[HSE06, corrected for spin-orbit coupling] scheelite-type BaWO4: formation energy per atom = -2.7 eV/atom; vs lab value: formation enthalpy = -1703 kJ/mol (298 K)
[vdW-DF2] Cs3 Cu2 I5 in Pnma, orthorhombic: V/N = 47 Å^3/atom; vs lab value: volume = 42.61 Å³/atom (diffraction)
[r²SCAN+rVV10] Ba2 In1 Sb1 Se5 in Cmc2_1, orthorhombic: calculated direct band gap = 1.62 eV
[PBE+D3] EuF2 in Fm-3m: C33 = 114 GPa, C44 = 27.4 GPa, C66 = 27.4 GPa; vs lab value: C44 = 29.91 GPa (single crystal)